DFT results

| Compound | Space group | System | Functional | Volume [Å3/atom] | measured |
|---|---|---|---|---|---|
| KLuIrO4 | #107 | - | DFT (PBEsol) | 13 | - |
| InP | #194 | - | DFT (PBE) | 22 | InP (F-43m): volume = 25.41 Å³/atom (diffraction) |
| In2PAs | P-4m2 | -0.8% biaxial strain in the (110) plane | DFT (PBEsol) | 26 | - |
| 2H-TaS2 | #194 | - | PBE+D3(BJ) | 18 | volume = 19.18 Å³/atom (diffraction) |
| InAl2N2As | #119 | - | rev-vdW-DF2 | 16 | - |
| CdZn2SeTe2 | Cm | -1.2% biaxial strain in the (010) plane | Stillinger-Weber (force field) | 28 | - |
| SrLa2TiO6 | #155 | - | PET-OMat-S (machine-learned potential) | 18 | - |
| PbBr2 | P42/mnm | - | LAK | 40 | PbBr2 (Pnma): volume = 30.32 Å³/atom (diffraction) |
| TaNb5N6 | #12 | biaxial ε_∥ = -1%, (001) plane | PET-MAD-S 1.6 (machine-learned potential) | 11 | - |
| orthorhombic PtSi | Pnma | - | PET-OMAD-S (machine-learned potential) | 15 | volume = 14.95 Å³/atom (diffraction) |
| MnGa2PbO6 | #187 | - | DFT (PBEsol) | 12 | - |
| MgCdZnO3 | #156 | biaxial ε_∥ = -2%, (0001) plane | PET-OMat-S (machine-learned potential) | 11 | - |